Computed values

According to DFT (r2SCAN), CuGa5Se8 (P-42m) has a mean atomic volume of 23.9 Å3/atom. According to DFT (r2SCAN), Nb3Cu (P4/nmm) has a mean atomic volume of 16.5 Å3/atom. According to DFT (r2SCAN), Ca2CdZn2S5 (I-4m2) has a mean atomic volume of 24.8 Å3/atom. According to DFT (r2SCAN), BaCdSbF (P4/nmm) has a mean atomic volume of 26.1 Å3/atom. In the lab, it shows a volume of 25.53 Å³/atom (200 K, diffraction). According to DFT (r2SCAN), Tm3Pd4Ge4 (Immm) has a mean atomic volume of 18.1 Å3/atom. As measured, it has a volume of 18.25 Å³/atom (diffraction). At the r2SCAN+rVV10 level, Hg2TeSe (P-4m2) shows a mean atomic volume of 31.8 Å3/atom. According to r2SCAN+U, VB2O4 (P2_1/c) has a mean atomic volume of 8.4 Å3/atom. According to DFT (r2SCAN), YCoGe (Pnma) has a mean atomic volume of 17.9 Å3/atom. According to r2SCAN+rVV10, CdSbP (C2) has a mean atomic volume of 26.3 Å3/atom. At the hybrid DFT (HSE06) level, cubic zirconium pyrovanadate (Pa-3) shows a mean atomic volume of 17.6 Å3/atom. At the hybrid DFT (HSE06) level, MgHgZn2S4 (I-4) shows a mean atomic volume of 22.0 Å3/atom. At the DFT (r2SCAN) level, Mg2CdWO6 (P2_1) shows a mean atomic volume of 10.8 Å3/atom. According to DFT (r2SCAN), Y3SiSe2 (Immm) has a mean atomic volume of 24.5 Å3/atom. According to DFT (r2SCAN), Ca3Mg4In4 (Immm) has a mean atomic volume of 26.9 Å3/atom. At the r2SCAN+rVV10 level, V3O7(OH) (P2_1/m) shows a mean atomic volume of 10.9 Å3/atom. According to DFT (r2SCAN), minrecordite (CaZn(CO3)2) has a mean atomic volume of 10.7 Å3/atom. At the DFT (r2SCAN) level, ZnCN2 (I-42d) shows a mean atomic volume of 13.1 Å3/atom. In the lab, it shows a volume of 13.16 Å³/atom (293 K, diffraction). At the r2SCAN+rVV10 level, LiCuGa2Te4 (I-4) shows a mean atomic volume of 28.0 Å3/atom. According to DFT (r2SCAN), Sc2InS (P6_3/mmc) has a mean atomic volume of 20.9 Å3/atom. At the DFT (r2SCAN) level, HfMnGe (P-62m) shows a mean atomic volume of 16.6 Å3/atom. At the DFT (r2SCAN) level, TmIr2P2 (P4/nmm) shows a mean atomic volume of 15.8 Å3/atom. According to DFT (r2SCAN), K2BeO2 (P2_1/c) has a mean atomic volume of 15.9 Å3/atom. According to DFT (r2SCAN), W2Si (Fddd) has a mean atomic volume of 14.4 Å3/atom. At the hybrid DFT (HSE06) level, Sc2ZrO5 (Pnma) shows a mean atomic volume of 12.2 Å3/atom.